Calculated properties

formula, symmetry, system, observed, method, remark, result
Cd2HgS2Se, Cmc2_1, -, -, MACE-MPA-0 (machine-learned potential), -, K_0 46 GPa
LaScRhSi2, I-4m2, "Sn substituting for Si, 1 in 10", -, PBEsol, -, substitutional energy 0.7 eV
RuCoNiAl, I-4m2, "(100) surface, 3.6 Å film", -, PBEsol+DMFT, -, largest local d moment surviving at long times in the paramagnet 1.047 μB; instantaneous d-shell moment (maximum over sites) 1.670 μB; effective mass enhancement 2.174
Pb2SnSe3, Cmmm, "(100) surface, film 9.1 angstroms in thickness", -, WC, -, ionisation energy 4.2 eV
Ta5W2, R-3m, "(0001) surface, film 6.5 angstroms in thickness", -, r2SCAN, -, workfunction 3.7 eV
ordered In0.2Ga0.8Sb, I-4, "Hg_Ga center, 1 out of 12", -, r2SCAN, -, lattice parameter a 9.884 angstrom; unit cell dimension c 6.203 angstrom; average distance from the impurity site to the 4 nearest atoms 2.771 angstrom; volume change per atom 0.999 %
RuGeSi, P4/nmm, "(001) surface, film 10.7 angstroms in thickness", -, LDA, doubtful, workfunction 4.8 eV
CaLaCuSSe2, Cmcm, "Bi_Ca center, 1 out of 6", -, PBEsol, -, substitutional energy 4.4 eV
Ca2MgZnBi4, C2, -, -, r2SCAN+SOC, doubtful, N(E) within ~0.4 eV of E_F 0.179 states/eV per atom
Ag2Zn2TeO6, C2/m, -, -, LDA, -, m_h* (harmonic average over directions) 1.687 mₑ
Mg2Ir2Li3Zn, C222, -, -, PET-OMAD-S (machine-learned potential), -, Hill-averaged shear modulus G_H 33.48 GPa; E_Hill 88.94 GPa; maximum zone-centre vibrational frequency of the computational cell 461.5 cm⁻¹; ν_VRH 0.328; polycrystalline longitudinal sound velocity 4.147 km s⁻¹; polycrystalline transverse sound velocity 2.098 km s⁻¹
LiCoPO4, C2/c, "neutral P_Li center, 42-site supercell, all Δμ = 0 relative to the elemental phases", -, r2SCAN, -, ΔE_f 7.1 eV
MoCrC, P3m1, "(11-20) surface, film 5.9 angstroms in thickness", -, HSE06, doubtful: it includes the strain energy of another functional's geometry, surface formation energy 2.6 J m⁻²
Mn3Fe2Ge3, P6_3/mcm, "Os_Fe center, 1 out of 8", -, vdW-DF-cx, -, N(E) within ~0.4 eV of E_F 0.767 states/eV per atom; spin polarization near the Fermi level -49.07 %; total spin magnetic moment of the cell 49.21 μB; maximum site-projected spin moment 3.112 μB
Sc2MnNi2, C2/m, "Fe substituting for Ni, 1 in 12", -, PET-OMat-S (machine-learned potential), -, substitutional energy 0.7 eV
Nb3Ag, Fm-3m, -, "Nb3Ag (phase not stated): band gap 0 eV (a metal, no gap)", PBEsol, -, calculated band gap 0.0 eV
cubic AlSb, -, -, band gap 1.6 eV, HLE16, -, calculated largest spacing between adjacent energy levels near the Fermi level 1.399 eV; calculated electronic gap between occupied and empty levels 1.399 eV
Gd3YO6, R-3, "N_O center (site 2 of 2), with 8.33% nitrogen", -, HSE06, doubtful, calculated largest spacing between adjacent energy levels near the Fermi level 2.317 eV
Ti5TaCo6, Cmmm, "(010) surface, film 18.8 angstroms in thickness", -, r2SCAN+rVV10, doubtful, workfunction 4.3 eV
SrPb2Te3, P-3m1, "(11-20) surface, film 6.9 angstroms in thickness", -, sX-LDA, -, calculated band gap 0.6 eV
CaCu2Zn2, I4/mmm, -, -, PBEsol, -, C33 102.3 GPa; C44 9.65 GPa; ν_VRH 0.410; polycrystalline longitudinal sound velocity 3.982 km s⁻¹; polycrystalline transverse sound velocity 1.552 km s⁻¹; Θ_D (elastic) 203.8 K
Cr4Ga, I4/m, "(110) surface, 9.0 Å film", -, HSE06, doubtful: it includes the strain energy of another functional's geometry, surface formation energy 3.6 J m⁻²
AuAgC4N4, P2/c, "As substituting for N (site 2 of 2), 1 in 16", -, r2SCAN, -, lattice parameter a 5.750 angstrom; unit-cell edge length b 5.582 angstrom; unit cell dimension c 13.39 angstrom; mean distance between the dopant and the closest atom 1.662 angstrom; volume change per atom 3.401 %
NbVGe2Sb2, P4mm, -, -, HISS+SOC, -, N(E) within ~0.4 eV of E_F 0.164 states/eV per atom
IrPt7, Fm-3m, -, -, rMS-RPBEl, -, N(E) within ~0.4 eV of E_F 1.473 states/eV per atom
Sr2CuSi, R3m, "(11-20) surface, 8.3 Å film", -, r2SCAN, -, N(E) within ~0.2 eV of E_F 0.665 states/eV per atom
HfTaS3Se, Pm, "two-dimensional (2D) nanosheet, 2 layers thick", -, HSE06+D3(BJ), doubtful, workfunction 5.2 eV
ZnTe, P4_2/mnm, -, ZnTe (F-43m): formation enthalpy -117.6 kJ/mol, HSE06, -, heat of formation -0.6 eV per atom
GdCu, Pm-3m, "(110) surface, 14.6 Å film", -, PBEsol, -, average nearest-neighbor distance ⟨d_NN⟩ 2.839 angstrom; slab thickness between the outermost nuclei 12.39 angstrom; shortest interatomic distance d_min 2.791 angstrom
AcFePb2O6, R3, "Bi_Pb center (site 2 of 2), 1 out of 6", -, r2SCAN, "doubtful: the moment doesn't fit the electron count, so bands are partly filled on this k-mesh", total spin magnetic moment of the cell 14.11 μB; maximum site-projected spin moment 3.998 μB
In2Ga5Sb7, P1, "neutral V_Sb center (site 3 of 7), 28-site supercell, all Δμ = 0 relative to the elemental phases", -, r2SCAN, -, ΔE_f 2.6 eV
Sc4Sb2AsTe, P2/m, "Co_As center, 1 out of 4", -, r2SCAN, -, N(E) within ~0.4 eV of E_F 0.324 states/eV per atom